* rock-salt ZnTe (Fm-3m): DFT-PBEsol atomic volume 23 Å³/atom; vs observed: ZnTe (F-43m): volume = 28.22 Å³/atom (diffraction)
* MgCdZn2Se4 (Cm, No. 8): DFT-PBEsol atomic volume 25 Å³/atom
* RbAlSiO4 (P63, No. 173), -1.5% uniaxial strain along [11-20]: DFT-PBE atomic volume 16 Å³/atom
* ordered CdSe0.375Te0.625 (Pm, No. 6), -2.4% uniaxial strain along [010]: DFT-PBE atomic volume 34 Å³/atom
* AuNiB (Pmn21, No. 31): SevenNet-l3i5 (machine-learned potential) (remark: doubtful: it relaxed to a cell whose proportions differ from the given one's by over 8%) atomic volume 12 Å³/atom
* Li4Rh2ZnPb (R3m, No. 160): MACE-MPA-0 (machine-learned potential) atomic volume 15 Å³/atom
* LiSi2N3 (Cmc21, No. 36): DFT-PBEsol atomic volume 10 Å³/atom
* Sn2AsBr (Amm2, No. 38): DFT (LDA) atomic volume 25 Å³/atom
* CrMoN2 (P63/mmc, No. 194), +3.6% biaxial strain in the (0001) plane: CHGNet 0.3.0 (machine-learned potential) atomic volume 9 Å³/atom
* rock salt yttrium antimonide, at 6 GPa: LAK atomic volume 29 Å³/atom; vs observed: YSb (Fm-3m) at ambient pressure: volume = 29.28 Å³/atom (diffraction)
* Bi3Te2Se (P3m1), -4.5% uniaxial strain along [1-100]: PET-OMAD-S+D3(BJ) (machine-learned potential) atomic volume 30 Å³/atom
* ordered W0.5Mo0.5S2 (R3m, No. 160), +1% biaxial strain in the (0001) plane: GFN1-xTB (tight binding) (remark: doubtful: it relaxed to a cell whose proportions differ from the given one's by over 8%) atomic volume 17 Å³/atom
* YScInN3 (Imm2, No. 44): SevenNet-0 (machine-learned potential) atomic volume 13 Å³/atom
* Pb2BiNbO6 (Amm2): DFT-PBE atomic volume 18 Å³/atom
* Hf2N2S (P-3m1): SevenNet-l3i5 (machine-learned potential) atomic volume 14 Å³/atom
* 6H-SiC (P63mc), started as P63mc (form 2): DFT-PBE atomic volume 10 Å³/atom; vs observed: volume = 10.36 Å³/atom (6-layer polytype, diffraction)
* FeSi-type osmium monosilicide: DFT-PBEsol atomic volume 13 Å³/atom; vs observed: volume = 13.22 Å³/atom (diffraction)
* β′-MgAg: DFT (LDA) atomic volume 17 Å³/atom; vs observed: volume = 18.00 Å³/atom (diffraction)
* ordered NiP0.5As0.5 (C2/m, No. 12): MACE-MPA-0 (machine-learned potential) atomic volume 14 Å³/atom
* Na2PdC2 (P-3m1, No. 164), +1.2% biaxial strain in the (0001) plane: WC atomic volume 19 Å³/atom
* CdAlS2Cl (P2/m): DFT (LDA) atomic volume 22 Å³/atom
* ordered InAs0.75P0.25 (P-43m, No. 215), +2.4% biaxial strain in the (001) plane: GFN1-xTB (tight binding) atomic volume 28 Å³/atom
* ordered CdS0.5Se0.5 (R3m, No. 160), +1% biaxial strain in the (0001) plane: Stillinger-Weber (force field) atomic volume 27 Å³/atom
* HfW2TiO8 (Pmmm, No. 47): DFT-r2SCAN atomic volume 11 Å³/atom